First-principles data

| Formula | Symmetry | System | Method | Remark | Result | experiment |
|---|---|---|---|---|---|---|
| double perovskite barium magnesium tungstate | Fm-3m | single point on the r2SCAN geometry | QSGW | - | theoretical bandgap 5.87 eV | - |
| BaV₂O₅(SeO₃) | Pnma | - | r2SCAN | - | unit-cell edge length a 14.051 Å; cell length b 5.366 Å; c lattice constant 9.020 Å | a = 13.929, b = 5.379, c = 8.985 Å (296 K, diffraction, on the paper's own axes) |
| zinc-blende InSb | F-43m | - | PBE0 | - | elastic stiffness coefficient c33 67.0 GPa; elastic stiffness coefficient c44 31.5 GPa; elastic stiffness coefficient c66 31.5 GPa | C44 31.1 GPa (cubic) |
| diaspore (AlO(OH)) | Pnma | - | PBE+D3 | - | volume per atom 7.4 A^3/atom | volume 7.38 Å³/atom (diffraction) |
| orthorhombic BaZn₂As₂ | - | - | PBE | - | unit-cell edge length a 10.117 Å; cell length b 4.283 Å | a = 10.01, b = 4.246, c = 10.91 Å (diffraction, on the paper's own axes) |
| YAu₃ | Pmmn | - | PBEsol | - | unit-cell edge length a 4.966 Å; cell length b 6.064 Å; c lattice constant 5.086 Å | - |
| Fe3P | I-4 | - | PBEsol | - | volume per atom 10.7 A^3/atom | - |
| CdMoTeO₆ (cadmium telluromolybdate) | P-42₁m | - | r2SCANh | - | unit-cell edge length a 5.270 Å; c lattice constant 9.133 Å | a = 5.286 Å (tetragonal) |
| In₄Te₃ (tetraindium tritelluride) | Pnnm | - | vdW-DF2 | - | volume per atom 38.7 A^3/atom | volume 31.62 Å³/atom (diffraction) |
| hexagonal Ce₃Al | - | - | HSEsol | - | unit-cell edge length a 7.056 Å; c lattice constant 5.376 Å | a = 7.04, c = 5.451 Å (α, hexagonal) |
| CePt₂ | Fd-3m | - | RPBE | - | volume per atom 20.0 A^3/atom | - |
| NaH₃Se₂O₆ (sodium trihydrogen selenite) | P2₁/c | - | rVV10 | - | E_f -1.10 eV per atom | formation enthalpy -1316.6 kJ/mol (single crystal, 298.15 K, solution/reaction calorimetry) |
| B2 caesium iodide | - | - | r2SCAN+rVV10 | - | static dielectric constant 6.3 | static permittivity 6.31 (298 K, at 1.6 kHz) |
| TaCl4 | C2/m | - | PBEsol | - | unit-cell edge length a 12.389 Å; cell length b 6.721 Å; c lattice constant 8.530 Å; β 130.98 deg | a = 11.898, b = 6.775, c = 8.145 Å (diffraction cell quoted from ICSD 402406, on the paper's own axes) |
| Mn₂ZnAs₂ | P-3m1 | - | HSE06+D3 | D3 may have made this false | volume per atom 19.1 A^3/atom | volume 19.13 Å³/atom (diffraction) |
| antifluorite dirubidium oxide | - | - | rVV10 | - | volume per atom 26.1 A^3/atom | volume 25.52 Å³/atom (diffraction) |
| rock-salt calcium monoselenide | Fm-3m | - | r2SCAN | - | volume per atom 26.1 A^3/atom | - |
| β-manganese monosulfide | - | - | vdW-DF3-opt2 | - | unit-cell edge length a 5.415 Å | a = 5.61 Å (β (red), zinc blende) |
| RbPSe₆ | Pca2₁ | - | HSE06+D3 | - | theoretical bandgap 2.67 eV | - |
| Pb₅S₂I₆ | C2/m | - | PBEsol | - | E_f -0.57 eV per atom | - |
| NaCl-type sodium iodide | - | - | HSE06 | - | static dielectric constant 7.9 | static permittivity 7.28 (NaCl type) |
| LaRu₄P₁₂ | Im-3 | - | r2SCAN | - | volume per atom 15.5 A^3/atom | - |
| chalcopyrite cadmium germanium diphosphide | I-42d | - | BEEF-vdW | - | theoretical bandgap 0.61 eV | band gap 1.72 eV |
| Na₃MoO₄Cl | P4/nmm | - | SCAN | - | theoretical E_g (direct) 4.82 eV | - |